Calculated properties

At the DFT (PBE) level, ZnS (P3m1) shows an average volume per atom of 20 A^3/atom. Experimentally, ZnS (P63mc) has a volume of 19.81 Å³/atom (diffraction).
At the DFT-LDA level, hexagonal Mo1 Se4 Ta1 (P-6m2) shows an average volume per atom of 20 A^3/atom.
At the DFT (PBEsol) level, thortveitite-type cadmium pyroarsenate shows an average volume per atom of 14 A^3/atom. Measurements on it find a volume of 13.55 Å³/atom (293 K, diffraction).
According to DFT (PBE), hexagonal Na1 Nb1 S2 (P6₃/mmc) (-3% biaxial strain in the (10-10) plane) has an average volume per atom of 17 A^3/atom. Experimentally, unstrained Na1 Nb1 S2 (P63/mmc) has a volume of 17.81 Å³/atom (diffraction).